DFT results

Q: What does PBEsol+DMFT at 600 K, paramagnetic give for MnMoN<sub>2</sub> (R3m) (double counting: following, kelvin: 600)?
A: The paramagnet's gap by DMFT is 1.0 eV, the paramagnet's largest lasting local moment along one axis by DMFT is 4.6 μB and the largest instantaneous local moment along one axis by DMFT is 4.64 μB.

Task: estimate the r²SCAN+rVV10 result for I<sub>6</sub>InRh (R-3).
Answer: volume 33.6 Å³/atom

Q: What does r2SCAN meta-GGA give for LuO<sub>4</sub>Ta (I4<sub>1</sub>/amd)?
A: The volume is 14.2 Å³/atom.
As measured, LuO4Ta (P2/c) has a volume of 11.92 Å³/atom (diffraction).

Task: estimate the HSE06 hybrid DFT result for Ge<sub>2</sub>O<sub>6</sub>Si (C2).
Answer: theoretical band gap 6.07 eV

Task: estimate the GW (G₀W₀@r²SCAN) result for Al<sub>3</sub>Na<sub>3</sub>Sb<sub>4</sub> (I-43d) (start: r²SCAN).
Answer: theoretical band gap 0.99 eV

Task: estimate the HSE06 hybrid DFT result for Bi<sub>2</sub>Ge<sub>2</sub>Se<sub>5</sub> (P-3m1).
Answer: theoretical band gap 0.79 eV

Task: estimate the r2SCAN meta-GGA result for Al<sub>4</sub>F<sub>17</sub>Rb<sub>5</sub> (P4/mmm).
Answer: density 3.77 g/cm³ and cohesive energy 4.85 eV/atom

Q: What does DFT (PBE) give for Hg<sub>3</sub>Na<sub>5</sub> (P6<sub>3</sub>/mcm)?
A: The density is 5.11 g/cm³, the energy above competing phases is 7 meV/atom, the cohesive energy is 0.95 eV/atom and the states at Fermi level is 0.40 per eV per atom.

Q: What does r²SCAN+U, with Eu²⁺ and U = 5 eV give for EuF<sub>4</sub>La<sub>2</sub>S<sub>2</sub> (I4/mmm)?
A: The position of the lowest empty 4f level by r2SCAN+U is 12.3 eV and the position of the highest filled 4f level by r2SCAN+U is 1.7 eV.

Task: estimate the r2SCAN meta-GGA result for GeOsRuTi (F-43m).
Answer: density 12.27 g/cm³, energy above competing phases -3 meV/atom and cohesive energy 6.35 eV/atom

Q: What does r2SCAN meta-GGA give for BNaO<sub>2</sub> (R-3m)?
A: The density is 2.06 g/cm³, the energy above competing phases is 164 meV/atom and the cohesive energy is 5.51 eV/atom.
Measurements on BNaO2 (hexagonal, R-3c) find a density of 2.46 g/cm³ (293 K).

Task: estimate the HSE06 hybrid DFT result for B<sub>2</sub>C<sub>2</sub>W (P6<sub>3</sub>/mmc).
Answer: volume 7.8 Å³/atom

Q: What does HSE06 hybrid DFT give for BaO<sub>3</sub>Se (Fm-3m)?
A: The theoretical least direct gap is 5.30 eV, the density is 3.33 g/cm³ and the energy above competing phases is 156 meV/atom.

Task: estimate the DFT (PBE) result for CsF<sub>3</sub>V (P6<sub>3</sub>/mmc).
Answer: volume 19.0 Å³/atom

Task: estimate the PBE+U result for CrVO3F (Amm2).
Answer: formation energy -2.56 eV/atom

Task: estimate the HSE06 hybrid DFT result for Bi<sub>2</sub>Br<sub>3</sub>CuO<sub>2</sub> (Cmcm).
Answer: theoretical least direct gap 1.98 eV and theoretical band gap with spin-orbit coupling 1.10 eV

Task: estimate the r2SCAN meta-GGA result for B<sub>6</sub>NaNi<sub>12</sub> (R-3m).
Answer: magnetic moment 0.00 μB/atom

Task: estimate the DFT (PBE) result for Na2BeCl4 (Fd-3m).
Answer: volume 22.0 Å³/atom

Task: estimate the r²SCAN+U result for Cl<sub>6</sub>CoNb (R3).
Answer: density 2.97 g/cm³ and energy above competing phases 42 meV/atom

Q: What does r²SCAN+rVV10 give for CaF<sub>6</sub>Zr (P4<sub>2</sub>/m)?
A: The formation energy is -4.18 eV/atom.

Task: estimate the DFT (PBE) result for BBe<sub>2</sub>CuS<sub>4</sub> (I-4).
Answer: density 3.17 g/cm³, energy above competing phases 38 meV/atom and cohesive energy 4.36 eV/atom

Q: What does r2SCAN meta-GGA give for CrMnO<sub>4</sub>Rb<sub>2</sub> (I-4)?
A: The density is 4.19 g/cm³, the energy above competing phases is 39 meV/atom and the cohesive energy is 4.43 eV/atom.

Task: estimate the r2SCAN meta-GGA result for AsCrTi (I4/mmm).
Answer: largest atomic moment 2.70 μB, magnetisation 0.00 T, size of the spin polarisation at Fermi level 0.0 % and lead of parallel spins over the best other order -230 meV per magnetic atom

Q: What does r2SCAN meta-GGA give for CrN<sub>6</sub>W<sub>3</sub> (C2/m)?
A: The theoretical least direct gap is 0.50 eV.

Task: estimate the r2SCAN meta-GGA result for CaNb2N2 (P63/mmc).
Answer: shear modulus 128 GPa and Young's modulus 316 GPa

Task: estimate the r2SCAN meta-GGA result for Al<sub>8</sub>ScW<sub>4</sub> (I4/mmm).
Answer: theoretical band gap 0.00 eV

Task: estimate the r²SCAN+U result for F<sub>6</sub>NaNi (R-3).
Answer: density 3.32 g/cm³, energy above competing phases 88 meV/atom and states at Fermi level 0.73 per eV per atom

Task: estimate the r2SCAN meta-GGA result for AgBa<sub>3</sub>NaTe<sub>3</sub> (Pm-3m).
Answer: density 4.64 g/cm³, energy above competing phases 263 meV/atom and cohesive energy 3.45 eV/atom

Task: estimate the r²SCAN+rVV10 result for Au<sub>2</sub>Cl<sub>2</sub>I<sub>2</sub>Pd (P-1).
Answer: magnetic moment 0.00 μB/atom

Task: estimate the r²SCAN+rVV10 result for Cl<sub>2</sub>IRbSn (Pnma).
Answer: formation energy -1.43 eV/atom

Task: estimate the r2SCAN meta-GGA result for Hf3GeC2 (P63/mmc).
Answer: volume 14.7 Å³/atom

Q: What does DFT (PBE) give for Re3S2Br5 (R3)?
A: The volume is 34.5 Å³/atom.